Compound  Space group  Method  Volume [Å³ per atom]  experiment
Hf2Mo3Cr  R-3m  MACE-MPA-0 (machine-learned potential)  17.2  -
zinc-blende InP  F-43m  PET-OMAD-S (machine-learned potential)  25.4  volume 25.03 Å³/atom (diffraction)